crystal, symmetry, system, method, remark, result, observed
Fe3OsB4, Pm, ε_biax = -1% in the (001) plane, DFT-PBE, -, "density of states within about 0.2 eV of the Fermi level 0.687 states/eV per atom; spin polarisation near the Fermi level -57.20 %; largest spin moment on one atom 1.604 μB; energy relative to the unstrained cell 2.090 meV/atom; mean in-plane stress, positive in tension -3.920 GPa", -
ordered Sc0.25Al0.75N, Pm, -, r²SCANh, -, theoretical band gap 4.8 eV, -
InCd2ScO5, P63/mmc, -, DFT-r2SCAN, -, volume 14 Å³ per atom, -
inverse Heusler CoMn2Si, -, -, WC, -, theoretical band gap 0.0 eV, -
cadmium indium selenide (CdIn2Se4), I-42m, -, PBE+D3(BJ), doubtful: it includes the strain energy of another functional's geometry, formation energy -0.5 eV per atom, -
SnZnCu2O4, P4mm, -, rev-vdW-DF2, -, density 5.375 g/cm³; mean distance to the nearest neighbour 2.001 Å; lattice constant a 3.867 Å; lattice constant c 7.752 Å; mean distance from the Zn site to its 4 nearest neighbours 1.978 Å, -
SnAgLi, P63/mmc, -, DFT-PBE, -, formation energy -0.2 eV per atom, -
CuAu-type In0.5Ga0.5As, -, under 3 GPa, DFT (LDA), without LO-TO splitting, highest zone-center phonon 262 cm⁻¹, -
Sr2LiGe3, Pnnm, -3% [010] uniaxial strain, MACE-MPA-0 (machine-learned potential), -, volume 25 Å³ per atom, -
GaInCu2S4, I-4, -, DFT-PBEsol, -, volume 20 Å³ per atom, -
Sc2LuAlO6, P-6m2, -, DFT-PBEsol, -, volume 12 Å³ per atom, -
InAl2As2Sb, P3m1, -, DFT-PBEsol, -, volume 27 Å³ per atom, -
ferric oxide (Fe2O3), R-3c, -, rigid-ion Morse (force field), -, volume 10 Å³ per atom, volume = 10.04 Å³/atom (diffraction)
BiSbSTe2, -, "2D slab, ε_biax = +4.5% in plane", DFT-PBEsol, -, mean distance to the nearest neighbour 2.990 Å; height between the outermost atoms 6.555 Å; shortest distance from S to its first shell of neighbours 2.945 Å; longest distance from S to its first shell of neighbours 3.003 Å, -
wolframite-type ScTaO4, P2/c, -1% uniaxial strain along [100], DFT-PBE, -, theoretical smallest direct gap 4.080 eV, -
InBSi, P63/mmc, -, DFT-r2SCAN, -, density 4.882 g/cm³; mean distance to the nearest neighbour 2.400 Å; lattice constant a 3.428 Å; lattice constant c 10.27 Å; mean distance from the Si site to its 3 nearest neighbours 1.979 Å, -